Calculated properties

CrFeRh2 (I4/mmm, No. 139) was studied in SevenNet-0 (machine-learned potential), where its V/N equals 13 A^3/atom.
Within PBE+D3, Mg3Zn4O7 (R3m, No. 160) (R3m configuration, 29% heteroatomic pairs) is found to have a V/N of 12 A^3/atom.
Ca2Hg2CTe (P-6, No. 174) was studied in PBE, where its unit-cell edge length a equals 7.759 Å, its c lattice constant equals 8.485 Å, its mass per unit volume equals 6.993 g cm⁻³ and its average nearest-neighbor distance ⟨dNN⟩ equals 2.822 Å.
Experiment gives unstrained AgInSe2 (I-42d) a volume of 27.27 Å³/atom (diffraction). AgInSe2 (P4/nmm) (+3% biaxial strain in the (001) plane) was studied in PBEsol, where its V/N equals 22 A^3/atom.